Computed values

Within hybrid DFT (HSE06), In5Ti2(100) surface (P4/mbm) (9.9 Å thick layer) is found to have a calculated band gap of 0.00 eV. In the lab, bulk In5Ti2 (P4/mbm) shows a band gap of 0 eV (metallic, no gap). Within HSE12s, Rh7Nb3(100) surface (C2/m) (6.9 Å thick layer) is found to have a calculated band gap of 0.00 eV.